## zirconium silicon sulfide (#129)
r²SCAN results
lattice constant a: 3.549 Å
lattice constant c: 8.145 Å
experiment: a = 3.545, c = 8.058 Å (tetragonal PbFCl type, single crystal, 293 K, single-crystal X-ray diffraction)

## CsGaS₂-mC16 (001) surface (#15), slab thickness = 13.8 Å
HSE06 results
calculated band gap: 3.7 eV

## Hf₂TaNbB₈ (#47)
PBE results
density of states within about 0.4 eV of the Fermi level: 0.231 states/eV per atom

## In₄Sb₃P (#215), neutral In vacancy (VIn), 32-atom host supercell
r²SCAN results
mean outward shift of the defect site's first shell of neighbours: -0.359 Å
largest shift of a host atom: 0.458 Å

## RhAsI (#156), Se-for-As substitution (SeAs), 1 out of 9
rev-vdW-DF2 results
remark: doubtful: it includes the strain energy of another functional's geometry
substitution energy: -0.5 eV

## TaNbN₂ (#44), B-for-N substitution (BN) (next to 4 Nb and 2 Ta), 25% B doping
r²SCAN results
density of states within about 0.4 eV of the Fermi level: 0.523 states/eV per atom

## Bi₄SSeTe₄ (#12)
PBE+D3(BJ) results
lattice constant a: 19.90 Å
lattice constant b: 4.271 Å
lattice constant c: 7.397 Å
density: 7.758 g/cm³
mean distance to the nearest neighbour: 3.031 Å
β of the conventional cell: 97.13 °

## SrCaH4, (010) film, about 14 Å thick (on the ordered crystal's own axes), with F for the outermost H
PBEsol results
height between the outermost atoms: 12.42 Å
distance from a replaced site to the nearest atom of the rest of the film: 2.335 Å

## LaCuO₂, (11-20) thin film, about 8 Å thick, with indium in place of the outermost lanthanum
PBEsol+D3(BJ) results
ionization energy: 5.0 eV

## Al₄As₃Sb (010) surface (#8), slab thickness = 8.2 Å
HSE06@PBE results
ionization energy: 5.6 eV

## cubic spinel germanium nitride
PBE results
static dielectric constant: 16
experiment: Ge3N4 (phase not stated): static permittivity 6.5 (film)

## periclase (magnesium oxide), (110) slab, slab thickness = 10.4 Å
PBE0@PBE results
calculated smallest direct gap: 4.448 eV
experiment: bulk MgO (Fm-3m): band gap 7.8 eV (direct)

## Be₂ZnCd₃Te₆ (#1), neutral Te vacancy (VTe) (site 4 of 6), 36-atom simulation cell, with respect to the elemental phases
r²SCAN results
formation energy: 3.0 eV

## In₂BiTe₃ (10-10) surface (#164), slab thickness = 15.3 Å
MACE-MPA-0 (machine-learned potential) results
surface energy: 0.2 J/m2

## Ge₃Si₃N₈ (#174), neutral H interstitial (Hᵢ), 28-atom simulation cell, with respect to the elemental phases
PBEsol results
formation energy: 2.4 eV

## CdZn₂S₂Se (100) surface (#119), slab thickness = 4.0 Å
r²SCAN results
electron affinity: 3.4 eV